Calculated properties

PET-OMAD-S (machine-learned potential) gives Ag$_2$SSe$_3$SiZn (Cm, #8) (-2.4% biaxial strain in the (001) plane) a V/N of 22.3 Å³/atom. GGA-PBEsol predicts that Al2GaN2As (I4mm) has an E$_f$ of -0.28 eV/atom. rVV10 predicts that intermetallic Ru$_2$CoPt$_4$Cu (P4/mmm, #123) has a V/N of 14.7 Å³/atom. rev-vdW-DF2 predicts that Al$_3$AsPSb (P3m1, #156) has a V/N of 24.5 Å³/atom. r²SCAN+rVV10 gives intermetallic Rh$_2$RuAl$_4$ (R3m, #160) (+2% biaxial strain in the (0001) plane, other dimensions held) a strain energy per atom of 12.64 meV per atom and a mean in-plane normal stress in the tension-positive convention of 6.672 GPa. r2SCAN meta-GGA gives GeNi$_4$Si$_3$Zr$_4$ (Pm, #6) a mass per unit volume of 6.969 g/cc, an average nearest-neighbor distance of 2.482 angstrom, an a-axis length of 6.491 angstrom, a lattice constant b of 3.819 angstrom, a unit-cell parameter c of 7.271 angstrom and a conventional-cell β of 90.25 deg. GGA-PBEsol predicts that Pb$_5$SSe$_2$Te$_2$ (Imm2, #44) (+1.5% uniaxial strain along [010]) has a strain energy per atom of 2.434 meV per atom and a stress along the uniaxial loading direction (positive for tension) of 1.722 GPa. WC predicts that YCoF$_6$ (yttrium cobalt fluoride) (R$\bar{3}$, #148) has an electron spin polarization in an energy window around E$_F$ of -100 % and a maximum spin magnetic moment on a single atom of 3.127 μB. PET-OMat-S (machine-learned potential) gives CeFeSi (P4/nmm) (+2.25% biaxial strain in the (001) plane) a strain energy per atom of 10.10 meV per atom and a mean in-plane normal stress in the tension-positive convention of 3.958 GPa. r2SCAN meta-GGA predicts that TiPd$_2$O$_6$ (titanium palladium oxide) (P$\bar{3}$1m, #162) has an elastic modulus C$_{33}$ of 251.1 GPa, an elastic modulus C$_{44}$ of 153.7 GPa, a Poisson's ratio (Voigt–Reuss–Hill average) of 0.289, a polycrystalline P-wave velocity of 7.716 km s⁻¹, an isotropic aggregate V$_S$ of 4.200 km s⁻¹ and a Debye temperature derived from elastic moduli of 639.4 K. GGA-PBEsol gives CrFe2Pt (I-4m2) (remark: doubtful) an elastic modulus C$_{33}$ of 311.4 GPa, an elastic modulus C$_{44}$ of 149.2 GPa, a Poisson's ratio (Voigt–Reuss–Hill average) of 0.246, a polycrystalline P-wave velocity of 5.405 km s⁻¹, an isotropic aggregate V$_S$ of 3.138 km s⁻¹ and a Debye temperature derived from elastic moduli of 450.1 K. HISS predicts that intermetallic Y$_2$Al$_3$ (Cmcm, #63) has a theoretical band-gap energy of 0.00 eV. HSE06 hybrid DFT predicts that intermetallic Ca$_2$Pt$_2$In (C2/c, #15) (+1% biaxial strain in the (100) plane) has a N(E) within ~0.2 eV of E$_F$ of 0.279 states/eV per atom, a strain energy per atom of 1.560 meV per atom and a mean in-plane normal stress in the tension-positive convention of 1.076 GPa. HSE06 hybrid DFT predicts that intermetallic Zr$_3$Bi$_2$Sn (Cmcm, #63) has a N(E) within ~0.4 eV of E$_F$ of 0.595 states/eV per atom. PBEsol+SOC predicts that intermetallic YCoMn (Pmma, #51) has a N(E) within ~0.2 eV of E$_F$ of 1.163 states/eV per atom. HSE06 hybrid DFT predicts that NbCo$_2$NiSi$_5$ (niobium cobalt nickel silicide) (P3m1, #156) has a theoretical band-gap energy of 0.00 eV. r2SCAN meta-GGA predicts that intermetallic MoNi$_3$ (Pmmn, #59) (+1.6% biaxial strain in the (001) plane) has a maximum first-shell Mo–neighbour separation r$_{max}$ of 2.597 angstrom and a perpendicular strain ε$_⊥$ along the (001) normal of -1.283 %. GGA-PBEsol predicts that intermetallic FrKNaBi (P$\bar{3}$m1, #164) has a modulus of rigidity (Hill average) of 6.63 GPa, a VRH Young's modulus of 16.40 GPa, an elastic modulus C$_{11}$ of 24.34 GPa, an elastic modulus C$_{12}$ of 8.03 GPa, an elastic modulus C$_{13}$ of 6.79 GPa and an elastic modulus C$_{33}$ of 10.40 GPa. PET-OMat-S (machine-learned potential) predicts that CuGaHg$_2$SSe$_3$ (Cm, #8) has a bulk elastic modulus of 51 GPa. rev-vdW-DF2 predicts that Ge4TeF6 (R3) has a theoretical lowest direct bandgap of 1.574 eV. r²SCAN+D3(BJ) predicts that CH4N2S (P21/c) has a theoretical band-gap energy of 4.69 eV. SevenNet-l3i5 (machine-learned potential) gives V$_6$NiSi (vanadium nickel silicide) (Pm$\bar{3}$, #200) a bulk elastic modulus of 183 GPa. rVV10 gives C$_6$H$_4$S$_4$ (P2$_1$/c, #14) (at 6 GPa) an electron effective mass m* of 1.04 m_e. GGA-PBEsol gives Ba2RuNbO6 (P4/mmm) (P4/mmm order with 67% unlike pairs) (remark: doubtful) a V/N of 13.1 Å³/atom. SevenNet-l3i5 (machine-learned potential) gives intermetallic LiAu$_4$ (Immm, #71) a modulus of rigidity (Hill average) of 22.18 GPa, a VRH Young's modulus of 61.98 GPa, a Poisson's ratio (Voigt–Reuss–Hill average) of 0.398, a polycrystalline P-wave velocity of 2.915 km s⁻¹, an isotropic aggregate V$_S$ of 1.203 km s⁻¹ and a Debye temperature derived from elastic moduli of 156.9 K. r²SCAN+SOC predicts that Ir$_4$Hg$_3$Si (iridium mercury silicide) (I4/mmm, #139) has a theoretical band-gap energy of 0.00 eV. Stillinger-Weber (force field) gives Hg$_2$S$_2$Te$_3$Zn$_3$ (R3m, #160) (-3% uniaxial strain along [1-100]) a V/N of 26.5 Å³/atom. r2SCAN meta-GGA gives LaCe2Fe3Ge9 (Fmm2) (+1.5% biaxial strain in the (001) plane, other dimensions held) an average nearest-neighbor distance of 2.462 angstrom, a minimum first-shell coordination distance d$_{min}$ of Ge of 2.256 angstrom and a maximum first-shell Ge–neighbour separation r$_{max}$ of 2.356 angstrom. MVS predicts that Cl$_2$GeLa$_2$ (R$\bar{3}$m, #166) (+0.8% biaxial strain in the (0001) plane) has a theoretical lowest direct bandgap of 0.981 eV. MACE-MPA-0+D3(BJ) (machine-learned potential) gives C30H10F6N2O4S2 (P21/c) (at 4 GPa) a V/N of 9.6 Å³/atom. Experimentally, C30H10F6N2O4S2 (P21/c) at ambient pressure has a volume of 11.15 Å³/atom (296 K, diffraction). HSE06 hybrid DFT predicts that Co$_2$GaIr$_2$Mn$_2$Si (P$\bar{4}$m2, #115) has a N(E) within ~0.2 eV of E$_F$ of 0.234 states/eV per atom, an electron spin polarization in an energy window around E$_F$ of 11.47 % and a maximum spin magnetic moment on a single atom of 3.786 μB. SOGGA predicts that MnFe14Si (Cmmm) (+2.25% uniaxial strain along [100], other dimensions held) has a N(E) within ~0.4 eV of E$_F$ of 1.018 states/eV per atom, an electron spin polarization in an energy window around E$_F$ of 25.31 % and a maximum spin magnetic moment on a single atom of 2.302 μB.